Computed values

Q: What does DFT (PBEsol) give for the titanium molybdenum silicide TiMoSi4 (Amm2, no. 38)?
A: The DOS within ~0.2 eV of E_F is 0.613 states/eV per atom.

Task: estimate the DFT (PBEsol) result for Rb2BiPb3 (R-3m).
Answer: ΔH_f -0.23 eV per atom

Task: estimate the DFT (r2SCAN) result for Sn3SeTe2 (P-3m1, no. 164) (-2.25% biaxial strain in the (0001) plane).
Answer: cell volume per atom 29.8 A^3/atom

Q: What does PET-OMAD-S (machine-learned potential) give for the potassium cadmium phosphide KCd4P3 (R-3m, no. 166) (+3% biaxial strain in the (0001) plane, other dimensions held)?
A: The frequency of the lowest Γ-point optical mode (negative values denote imaginary frequencies) is 32.43 cm-1.

Task: estimate the PET-OMat-S (machine-learned potential) result for Pt2GeNi (Pmn21).
Answer: bulk modulus 172 GPa

Task: estimate the DFT (PBE) result for SnSi5C6 (P3m1, no. 156) (+0.75% biaxial strain in the (0001) plane).
Answer: electron effective mass m* 0.42 m0

Task: estimate the DFT (LDA) result for SnGeSi (C2/m).
Answer: cell volume per atom 24.2 A^3/atom

Task: estimate the PET-MAD-S 1.6+D3(BJ) (machine-learned potential) result for Bi2Sb2SeTe5 (Cm, no. 8) (+4.5% uniaxial strain along [010]).
Answer: cell volume per atom 33.3 A^3/atom

Task: estimate the DFT (LDA) result for gamma-P3N5 (-3.6% biaxial strain in the (001) plane, other dimensions held) (remark: without LO-TO splitting).
Answer: maximum zone-center phonon frequency (no LO-TO splitting) 1214 cm-1

Q: What does DFT (LDA) give for AlB5N6 (R32, no. 155) (remark: doubtful)?
A: The electron effective mass m* is 1.00 m0.

Task: estimate the DFT (PBEsol) result for Bi (Pmma, no. 51).
Answer: cell volume per atom 33.2 A^3/atom
Experimentally, Bi (R-3m) has a volume of 35.38 Å³/atom (diffraction).

Task: estimate the CHGNet 0.3.0 (machine-learned potential) result for SiO2 (Ima2, no. 46) (+2% biaxial strain in the (001) plane, other dimensions held).
Answer: strain energy 5.314 meV per atom and mean in-plane stress σ_∥ (positive = tensile) 2.319 GPa